Simulation summary

rock-salt TiC (space group Fm-3m)
functional: LDA
mean atomic volume: 10 Å3/atom
observed: volume = 10.13 Å³/atom (diffraction)

Fe3Co2Ni (space group P-3m1), +2.25% biaxial strain in the (0001) plane
functional: PBEsol
remark: doubtful
elastic strain energy: 13.67 meV per atom

C15 LuAl₂, +1.5% biaxial strain in the (001) plane, other dimensions held
functional: PET-MAD-S 1.6 (machine-learned potential)
elastic strain energy: 5.240 meV per atom
mean in-plane stress (negative in compression): 2.876 GPa

AlInGa₂O₆ (space group P-3m1, No. 164)
functional: SevenNet-0+D3(BJ) (machine-learned potential)
mean atomic volume: 11 Å3/atom

Mo₂CrN₃ (space group R-3c, No. 167)
functional: r²SCAN
electronic DOS in a window of about ±0.4 eV centered on the Fermi energy: 0.604 states/eV per atom

FeCoGa2 (space group P21)
functional: SevenNet-l3i5 (machine-learned potential)
E_form: -0.2 eV atom⁻¹

BaSrHfTiO₆ (space group Pmmm, No. 47), +0.75% uniaxial strain along [001]
functional: PBE
elastic strain energy: 0.552 meV per atom
uniaxial stress σ (positive in tension): 1.889 GPa

Pb₂HgH₆ (space group I4/mmm, No. 139)
functional: LDA
E_form: 0.2 eV atom⁻¹